Task: estimate the r2SCAN result for orthorhombic KTlO (Pnma).
Answer: volume 23.9 Å³/atom
When KTlO (C2/m) is measured, the volume is 23.41 Å³/atom (diffraction).

Q: What does r2SCAN give for hexagonal YCuSi (P-6m2)?
A: The states at Fermi level is 0.504 per eV per atom.

Q: What does r2SCAN give for tetragonal Sr2ScTaO6 (I4/m)?
A: The volume is 13.1 Å³/atom.

Task: estimate the HSE06 with spin-orbit coupling result for NbNiAl (F-43m).
Answer: band gap by HSE06 with spin-orbit coupling 0.00 eV and inversion energy by HSE06 (negative if inverted) -0.01 eV

Q: What does HSE06 give for KBaBi (Pnma)?
A: The volume is 43.2 Å³/atom.

Task: estimate the PET-MAD, harmonic, on a structure that the potential relaxed and DFT didn't result for tetragonal Nb4SnB2 (I4/mcm) (element: Sn).
Answer: lowest optical phonon at Γ (negative if imaginary) by a learned potential 70 cm⁻¹, highest phonon at Γ without the LO shift by a learned potential 795 cm⁻¹, lowest phonon among the waves that double the cell (negative if imaginary) by a learned potential 64 cm⁻¹, most imaginary phonon (negative, or 0 if there is none) by a learned potential 0 cm⁻¹, top of the phonon spectrum by a learned potential 795 cm⁻¹ and mean phonon frequency by a learned potential 294 cm⁻¹

Task: estimate the r²SCAN+rVV10 result for orthorhombic SrHg6Te (Cmcm).
Answer: volume 28.2 Å³/atom

Task: estimate the r²SCAN+rVV10 result for NaVWO6 (R3).
Answer: calculated band gap 2.45 eV